r2SCAN meta-GGA predicts that BaCuSF in P4/nmm has an atomic volume of 19.0 Å3/atom.
r2SCAN+U gives triclinic KMnSiO2F4 in P-1, triclinic (remark: the magnetic order is undecided) a maximum atomic magnetic moment μ_max of 3.30 μB, a volume magnetization μ0M of 0.33 T and a FM stabilisation energy against the most favourable competing order of 0.0 meV per magnetic atom.
r2SCAN meta-GGA gives monoclinic Ba3PO2N2H in P21/c, monoclinic an E_form of -1.83 eV per atom.
r2SCAN+rVV10 predicts that tetragonal Ta2W3Re2Al2 in I4/mmm, tetragonal has a ρ of 15.92 g/cc, an E_coh of 7.55 eV per atom and a N(EF) of 0.323 per eV per atom.
r2SCAN meta-GGA gives orthorhombic B3PS3 in C2221, orthorhombic an atomic volume of 13.3 Å3/atom.
r2SCAN+rVV10 predicts that tetragonal Cd2SnSiAs4 in I-4, tetragonal has an atomic volume of 25.8 Å3/atom.
r2SCAN meta-GGA predicts that rhombohedral Pt7IrO15F(0001) surface in R3, rhombohedral has a surface energy σ of 1.52 J/m2.
HSE06 hybrid DFT predicts that β-sodium metagallate has a calculated Eg of 4.65 eV.
r2SCAN+rVV10 gives tetragonal La3Bi5O8I4Cl4 in P4mm, tetragonal a bulk modulus B0 of 46 GPa.
B3LYP predicts that triclinic Cd7GaSi7BAs12P4 in P1, triclinic has an atomic volume of 23.4 Å3/atom.
r2SCAN+U gives ferberite (ferrous tungstate) an O₂ evolution overvoltage of 1.24 V, a reaction free energy of the OH* → O* step of 2.47 eV and a ΔG_OH* of 0.78 eV.
r2SCAN+rVV10 gives rhombohedral LiLaTe2 in R-3m, rhombohedral an atomic volume of 31.4 Å3/atom.
r2SCAN meta-GGA gives tetragonal W2Si3(1 1 0) surface in I4/mmm, tetragonal a work function φ of 4.46 eV.
HSE06 hybrid DFT predicts that tetragonal germanium disulphide in P42/nmc, tetragonal has a calculated Eg of 2.26 eV. In the lab, GeS2 (amorphous) shows an optical gap of 3.07 eV.
r2SCAN meta-GGA predicts that hexagonal Ce3Co11B4 in P6/mmm, hexagonal has a calculated Eg of 0.00 eV.
r2SCAN meta-GGA gives rhombohedral Ba7Ru4O15Cl2 in R-3m, rhombohedral an atomic volume of 18.0 Å3/atom. Measurements on Ba7Ru4O15Cl2 (R-3m) find a volume of 17.79 Å³/atom (diffraction).